crystal; symmetry; case; experimental value; method; remark; result
In1 O6 Sc3; Cm; -; -; MACE-MPA-0 (machine-learned potential); -; formation energy -3.14 eV/atom
Ag4PdNiSn2; P-4m2; +3% shear strain between [001] and [110]; -; GGA-PBEsol; doubtful; density of states at the Fermi level 0.430 states/eV per atom
La1 N2 V1; P4/mmm; -; -; GGA-PBEsol; not the ground state; volume 13.9 Å³/atom
Se4 W1 Zr1; P-6m2; -; -; r²SCAN; doubtful: it includes the strain energy of another functional's geometry; formation energy -0.90 eV/atom
rock salt yttrium(III) nitride; Fm-3m; -0.8% [110] uniaxial strain; unstrained YN (Fm-3m): band gap = 1.5 eV; B3LYP; -; calculated band gap 1.60 eV
Pb2ZrTiO6 (lead zirconate titanate 50/50); P4/mmm; starting from the P4/mmm structure; -; LAK; -; formation energy -2.71 eV/atom
SrMgOS; R3m; at 8 GPa; -; GGA-PBEsol; -; hole mass (harmonic mean over directions) 0.613 m_e
S1 Se5; P1; -2% [001] uniaxial strain; -; rev-vdW-DF2; -; "energy relative to the unstrained cell 1.418 meV/atom; uniaxial stress, positive in tension -0.867 GPa"
Mo1 N2 Zr1; P-6m2; +1% (0001) biaxial strain; -; GGA-PBEsol; -; "lattice constant a 2.966 Å; lattice constant c 5.791 Å; density 8.099 g/cm³; mean distance to the nearest neighbour 2.200 Å; shortest distance from Mo to its first shell of neighbours 2.154 Å; longest distance from Mo to its first shell of neighbours 2.154 Å"
ScGaAl2N4; Pm; +0.75% uniaxial strain along [010]; -; GGA-PBEsol; -; "energy relative to the unstrained cell 0.469 meV/atom; uniaxial stress, positive in tension 1.816 GPa"
B6 Ba2 Mn1 O12; R-3; -; a = 7.11, c = 16.949 Å (diffraction structure determination); PBE+U; -; "lattice constant a 7.171 Å; lattice constant c 17.39 Å"
Br2 Cl3 Cs4 Rb1; P4/mmm; -; -; GGA-PBEsol; -; volume 34.7 Å³/atom